DFT results

At the PBEsol level, a neutral Cu interstitial in Si5C [I-4m2] (30-atom cell, Si-rich) shows a formation energy E_f of 0.63 eV. According to revPBE, SnSi₂(1 0 0) [C2/m] (18.5-Å-thick slab passivated with hydrogen) has an electron affinity (EA) of 3.85 eV. According to HSE06, Hf3SeS5 [P31m] (remark: doubtful: it includes the strain energy of another functional's geometry) has a ΔE_mix vs. P3̄m1 HfSe₂ and P3̄m1 HfS₂ of 0.400 meV atom⁻¹. At the PBE level, Co₂NiSi₆(101̄0) [P3̄m1] (6.6 Å thin film) shows a specific surface energy of 1.81 J/m2. At the r²SCAN level, a neutral boron monovacancy (V_B) in CaB₃C₃ [R3m] (supercell size: 28 atoms, reference: pure elements) shows a formation energy E_f of 1.28 eV. According to PBEsol, LiSc [P4/mmm] (remark: doubtful: the cell and its end members may not have kept one structure) has an enthalpy of mixing ΔH_mix with respect to pure Fm3̄m scandium and Fm3̄m lithium of 237.9 meV atom⁻¹. At the SCAN level, a neutral Co-on-B antisite in YCo3B2 [P6/mmm] (36-atom cell, from the pure elements) (remark: doubtful: it includes the strain energy of another functional's geometry) shows a formation energy E_f of 1.84 eV. According to PBE+D3(BJ), a 2D slab of InGaSSe [Cm] (N = 2 layers) (remark: doubtful) has an electron affinity (EA) of 4.23 eV. At the r²SCAN level, PdAl₂ [Fm3̄m] shows a cell parameter a of 5.901 angstrom, a ρ of 5.185 g cm⁻³, a mean NN distance of 2.555 angstrom and a shortest interatomic distance of 2.555 angstrom. At the PBEsol level, ScInAl₂O₆ [R3] shows a hole effective mass m_h* harmonically averaged over directions of 1.633 mₑ, a Voigt–Reuss–Hill shear modulus of 97.06 GPa, a Young's modulus (Voigt–Reuss–Hill average) of 251.3 GPa, a c11 of 357.5 GPa, a c12 of 159.2 GPa and a c13 of 120.0 GPa. Experimentally, bulk YZnAsO (P4/nmm) has a band gap of 1.9 eV (optical). According to HSE06@PBE, YZnAsO(1 0 0) [P4/nmm] (7.9 Å thin film) has a computed lowest direct bandgap of 1.604 eV. According to PBEsol, Co₃Ni₂Si₁₀ [C2/m] (remark: doubtful: it includes the strain energy of another functional's geometry) has a formation energy of -0.56 eV atom⁻¹. According to r2SCAN+rVV10, a neutral Al vacancy (site 3 of 3) in Na7Al3O8 [P-1] (36-atom cell, from the pure elements) has a formation energy E_f of 12.22 eV. At the PBE+D4 level, a (0 1 0) slab of sinoite (Si₂N₂O) (5.5 Å thin film) shows an electron affinity (EA) of 3.75 eV. At the PBE level, fcc Cd(0 0 1) (9.0 Å thin film) (remark: doubtful) shows a height difference between the highest and lowest nuclei in the film of 7.034 angstrom. According to PBE+D3(BJ), MgZnSiO4 [Imma] has a hole effective mass m_h* harmonically averaged over directions of 1.139 mₑ. According to PBEsol, ZrSiC₂(112̄0) [R3m] (8.2 Å thin film) has a specific surface energy of 1.47 J/m2. At the SevenNet-l3i5 (machine-learned potential) level, TiVO₄ [P4̄2₁m] shows a V/N of 10.5 A^3/atom. At the PBE+D3(BJ) level, a sheet of BiSbSe3 [R3m] (3 layers) shows a mean NN distance of 2.863 angstrom, a thickness d from the bottommost to the topmost atom of 25.86 angstrom and a mean interlayer distance of 9.461 angstrom. At the r²SCAN level, PdTeSe(112̄0) [P3m1] (3.9 Å thin film) shows a mean NN distance of 2.511 angstrom, a height difference between the highest and lowest nuclei in the film of 2.534 angstrom and a shortest interatomic distance of 2.503 angstrom. According to SevenNet-0 (machine-learned potential), Cu₂SiO₄ [I4₁/amd] has a formation energy of -1.44 eV atom⁻¹. At the HSE06@PBE level, a 2D slab of H₄SnN₂F₂ [C2/m] (N = 2 layers) shows a computed lowest direct bandgap of 4.840 eV. According to r²SCAN, Ga2InAl2N5 [Cm] (remark: doubtful) has a hole effective mass m_h* harmonically averaged over directions of 0.807 mₑ. At the rev-vdW-DF2 level, W₃S₄Se₂ [Cm] shows a cell parameter a of 12.78 angstrom, a lattice constant b of 3.217 angstrom and a c of 9.765 angstrom.